First-principles data

When BaPbTe2 (R-3m) is calculated with PET-OMAD-S (machine-learned potential), the shear modulus (Hill average) is 17.11 GPa, the Young's modulus (Hill average) is 44.04 GPa, the elastic constant C11 is 55.94 GPa, the elastic constant C12 is 18.33 GPa, the elastic constant C13 is 28.82 GPa and the elastic constant C33 is 46.07 GPa.

When In2Al4P3As3 (P3m1) is calculated with PET-OMAD-S (machine-learned potential), the shear modulus (Hill average) is 34.25 GPa, the Young's modulus (Hill average) is 88.19 GPa, the elastic constant C11 is 118.7 GPa, the elastic constant C12 is 52.08 GPa, the elastic constant C13 is 35.30 GPa and the elastic constant C33 is 140.0 GPa.

We ran MACE-MPA-0 (machine-learned potential) on LaYMn2Ru2P4 (C222) and found that its shear modulus (Hill average) is 59.91 GPa, its Young's modulus (Hill average) is 153.3 GPa, its highest zone-centre vibration of the computed cell is 334.1 cm⁻¹, its energy of mixing from LaMnRuP2 and YMnRuP2 in the I-4m2 structure is 18.31 meV/atom, its Poisson's ratio (Hill average) is 0.279 and its longitudinal speed of sound in a polycrystal is 5.284 km/s.

When Pt4AgTi3Cu2 (Pmmm) is calculated with MACE-MPA-0 (machine-learned potential), the shear modulus (Hill average) is 47.91 GPa, the Young's modulus (Hill average) is 130.8 GPa, the highest zone-centre vibration of the computed cell is 245.7 cm⁻¹, the Poisson's ratio (Hill average) is 0.365, the longitudinal speed of sound in a polycrystal is 4.222 km/s and the transverse speed of sound in a polycrystal is 1.948 km/s.

We ran PET-OMAD-S+D3(BJ) (machine-learned potential) on CdZn4SSe4 (I-4m2) and found that its shear modulus (Hill average) is 24.82 GPa, its Young's modulus (Hill average) is 66.33 GPa, its elastic constant C11 is 107.4 GPa, its elastic constant C12 is 35.82 GPa, its elastic constant C13 is 57.62 GPa and its elastic constant C33 is 89.69 GPa.

We ran GGA-PBEsol on ScSnIO6 (P312) and found that its shear modulus (Hill average) is 32.80 GPa, its Young's modulus (Hill average) is 87.69 GPa, its elastic constant C11 is 180.0 GPa, its elastic constant C12 is 113.5 GPa and its elastic constant C13 is 52.25 GPa.

When Cs2ZrCl4Br2 (C2/m) is calculated with GGA-PBEsol, the shear modulus (Hill average) is 5.40 GPa, the Young's modulus (Hill average) is 14.08 GPa, the Poisson's ratio (Hill average) is 0.303, the longitudinal speed of sound in a polycrystal is 2.239 km/s and the transverse speed of sound in a polycrystal is 1.189 km/s.

We ran SevenNet-l3i5 (machine-learned potential) on Rb2MnI5Br (I4mm) and found that its shear modulus (Hill average) is 2.75 GPa, its Young's modulus (Hill average) is 7.53 GPa, its elastic constant C11 is 13.15 GPa, its elastic constant C12 is 7.71 GPa, its elastic constant C13 is 8.50 GPa and its elastic constant C33 is 12.30 GPa.

When SrZn2AgGa (I4mm) is calculated with PET-MAD-S 1.6 (machine-learned potential), the shear modulus (Hill average) is 21.54 GPa, the Young's modulus (Hill average) is 57.41 GPa, the elastic constant C11 is 101.9 GPa, the elastic constant C12 is 21.45 GPa, the elastic constant C13 is 47.52 GPa and the elastic constant C33 is 77.06 GPa.

We ran GGA-PBEsol on Sn3Si4Ge2C3 (Cm) and found that its shear modulus (Hill average) is 63.52 GPa, its Young's modulus (Hill average) is 157.1 GPa, its highest zone-centre vibration of the computed cell is 704.3 cm⁻¹, its energy of mixing from SnGe2C and SnSi2C in the R3m structure is 37.12 meV/atom, its Poisson's ratio (Hill average) is 0.236 and its Vickers hardness (empirical estimate) is 9.591 GPa.

We ran GGA-PBEsol on AlScGe2O7 (C2) and found that its shear modulus (Hill average) is 38.81 GPa, its Young's modulus (Hill average) is 107.3 GPa, its Poisson's ratio (Hill average) is 0.383, its longitudinal speed of sound in a polycrystal is 6.831 km/s and its transverse speed of sound in a polycrystal is 2.974 km/s.

When ordered Mg0.5Zn1.5Pt (P6/mmm) is calculated with PET-OMat-S (machine-learned potential), the shear modulus (Hill average) is 28.39 GPa, the Young's modulus (Hill average) is 78.45 GPa, the elastic constant C11 is 120.7 GPa, the elastic constant C12 is 96.13 GPa, the elastic constant C13 is 86.81 GPa and the elastic constant C33 is 254.6 GPa.

When Y2Zr2Ag (I4/mmm) is calculated with SevenNet-0 (machine-learned potential) (remark: doubtful: it relaxed to a cell whose proportions differ from the given one's by over 8%), the shear modulus (Hill average) is 8.95 GPa, the Young's modulus (Hill average) is 25.45 GPa, the elastic constant C11 is 83.20 GPa, the elastic constant C12 is 58.23 GPa, the elastic constant C13 is 57.40 GPa and the elastic constant C33 is 51.19 GPa.

We ran PET-OMat-S (machine-learned potential) on AuAgIn (F-43m) and found that its shear modulus (Hill average) is 0.59 GPa, its Young's modulus (Hill average) is 1.77 GPa, its elastic constant C11 is 62.00 GPa, its elastic constant C12 is 61.68 GPa, its elastic constant C44 is 1.30 GPa and its Poisson's ratio (Hill average) is 0.495.

When alpha-cristobalite SiO2 (P41212) is calculated with PET-OMAD-S (machine-learned potential), the shear modulus (Hill average) is 37.50 GPa, the Young's modulus (Hill average) is 54.48 GPa, the elastic constant C11 is 49.05 GPa, the elastic constant C12 is 2.77 GPa, the elastic constant C13 is -8.82 GPa and the elastic constant C33 is 39.87 GPa. When it is measured, the shear modulus is 39.1 GPa (α-cristobalite, 298 K, Voigt-Reuss-Hill average), the Young's modulus is 65 GPa (low cristobalite, 296 K), the C11 is 59.4 GPa (single crystal, Brillouin scattering), the C12 is 3.8 GPa (single crystal, Brillouin scattering), the C13 is -4.4 GPa (Brillouin scattering) and the C33 is 42.4 GPa (Brillouin scattering).

We ran PET-OMat-S (machine-learned potential) on Y4AlGaN6 (C2/m) and found that its shear modulus (Hill average) is 56.88 GPa, its Young's modulus (Hill average) is 152.5 GPa, its highest zone-centre vibration of the computed cell is 595.1 cm⁻¹, its Poisson's ratio (Hill average) is 0.340, its longitudinal speed of sound in a polycrystal is 6.431 km/s and its transverse speed of sound in a polycrystal is 3.166 km/s.

We ran r²SCAN on MgSe (Pmmn) and found that its shear modulus (Hill average) is 13.29 GPa, its Young's modulus (Hill average) is 35.34 GPa, its Poisson's ratio (Hill average) is 0.329, its longitudinal speed of sound in a polycrystal is 4.131 km/s and its transverse speed of sound in a polycrystal is 2.085 km/s.

When CoSbS4 (C2/m) is calculated with rVV10, the shear modulus (Hill average) is 27.46 GPa, the Young's modulus (Hill average) is 68.57 GPa and the Poisson's ratio (Hill average) is 0.248.

We ran PET-OMat-S (machine-learned potential) on Ba4CuPdO6 (C2/m) and found that its shear modulus (Hill average) is 39.43 GPa, its Young's modulus (Hill average) is 102.0 GPa, its Poisson's ratio (Hill average) is 0.294, its longitudinal speed of sound in a polycrystal is 4.629 km/s, its transverse speed of sound in a polycrystal is 2.501 km/s and its elastic Debye temperature is 317.7 K.

When LaFe2In2B (P4/mmm) is calculated with PET-OMat-S (machine-learned potential), the shear modulus (Hill average) is 66.01 GPa, the Young's modulus (Hill average) is 158.8 GPa, the elastic constant C11 is 191.6 GPa, the elastic constant C12 is 30.39 GPa, the elastic constant C13 is 52.94 GPa and the elastic constant C33 is 148.2 GPa.

We ran PET-OMAD-S (machine-learned potential) on IrCu2Al4 (Cmmm) and found that its shear modulus (Hill average) is 78.63 GPa, its Young's modulus (Hill average) is 197.4 GPa, its Poisson's ratio (Hill average) is 0.255, its longitudinal speed of sound in a polycrystal is 5.802 km/s, its transverse speed of sound in a polycrystal is 3.327 km/s and its elastic Debye temperature is 453.7 K.

When ZrVCu (Imma) is calculated with PET-OMat-S (machine-learned potential), the shear modulus (Hill average) is 44.27 GPa, the Young's modulus (Hill average) is 117.8 GPa, the Poisson's ratio (Hill average) is 0.331, the longitudinal speed of sound in a polycrystal is 4.962 km/s, the transverse speed of sound in a polycrystal is 2.495 km/s and the elastic Debye temperature is 330.5 K.

When La7Zn (Fm-3m) is calculated with SevenNet-0 (machine-learned potential), the shear modulus (Hill average) is 3.75 GPa, the Young's modulus (Hill average) is 10.76 GPa, the elastic constant C11 is 32.89 GPa, the elastic constant C12 is 24.43 GPa, the elastic constant C44 is 3.46 GPa and the Poisson's ratio (Hill average) is 0.434.

When Sc3Ru2Cd (P4/mmm) is calculated with PET-OMAD-S (machine-learned potential), the shear modulus (Hill average) is 50.44 GPa, the Young's modulus (Hill average) is 130.7 GPa, the elastic constant C11 is 212.6 GPa, the elastic constant C12 is 62.68 GPa, the elastic constant C13 is 70.79 GPa and the elastic constant C33 is 139.7 GPa.

We ran DFT-LDA on In3AlAs2Sb2 (P3m1) and found that its shear modulus (Hill average) is 24.46 GPa, its Young's modulus (Hill average) is 63.70 GPa, its elastic constant C11 is 86.74 GPa, its elastic constant C12 is 40.10 GPa, its elastic constant C13 is 30.07 GPa and its elastic constant C33 is 109.6 GPa.

When NbCoCu4 (F-43m) is calculated with SevenNet-0 (machine-learned potential), the shear modulus (Hill average) is 36.36 GPa, the Young's modulus (Hill average) is 100.6 GPa, the elastic constant C11 is 177.6 GPa, the elastic constant C12 is 127.8 GPa, the elastic constant C44 is 46.89 GPa and the Poisson's ratio (Hill average) is 0.384.

When BaB2ZrS3O3 (P1) is calculated with MACE-MPA-0 (machine-learned potential), the shear modulus (Hill average) is 25.30 GPa, the Young's modulus (Hill average) is 66.38 GPa, the Poisson's ratio (Hill average) is 0.312, the longitudinal speed of sound in a polycrystal is 5.023 km/s, the transverse speed of sound in a polycrystal is 2.625 km/s and the elastic Debye temperature is 334.6 K.

We ran PET-OMat-S (machine-learned potential) on ordered Hf0.5Ti0.5Mn2 (F-43m) and found that its shear modulus (Hill average) is 43.97 GPa, its Young's modulus (Hill average) is 121.6 GPa, its elastic constant C11 is 222.7 GPa, its elastic constant C12 is 148.3 GPa, its elastic constant C44 is 49.18 GPa and its Poisson's ratio (Hill average) is 0.383.

When Pd2AuCu2 (C2/m) is calculated with EAM (force field), the shear modulus (Hill average) is 38.61 GPa, the Young's modulus (Hill average) is 106.9 GPa, the Poisson's ratio (Hill average) is 0.384, the longitudinal speed of sound in a polycrystal is 4.035 km/s, the transverse speed of sound in a polycrystal is 1.750 km/s and the elastic Debye temperature is 243.4 K.

When Ag2Pd2Al3 (Imm2) is calculated with PET-OMAD-S (machine-learned potential), the shear modulus (Hill average) is 31.23 GPa, the Young's modulus (Hill average) is 86.45 GPa, the highest zone-centre vibration of the computed cell is 308.0 cm⁻¹, the Poisson's ratio (Hill average) is 0.384, the longitudinal speed of sound in a polycrystal is 4.567 km/s and the transverse speed of sound in a polycrystal is 1.981 km/s.

When ordered Sr0.25Ca0.75Ag2 (Cm) is calculated with SevenNet-l3i5 (machine-learned potential), the shear modulus (Hill average) is 13.40 GPa, the Young's modulus (Hill average) is 36.69 GPa, the highest zone-centre vibration of the computed cell is 162.0 cm⁻¹, the energy of mixing from CaAg2 and SrAg2 in the Imma structure is 5.363 meV/atom, the Poisson's ratio (Hill average) is 0.369 and the longitudinal speed of sound in a polycrystal is 3.272 km/s.

We ran GGA-PBEsol on BiInO3 (R3c) and found that its shear modulus (Hill average) is 37.00 GPa, its Young's modulus (Hill average) is 99.37 GPa, its elastic constant C11 is 190.3 GPa, its elastic constant C12 is 124.7 GPa and its elastic constant C13 is 62.25 GPa.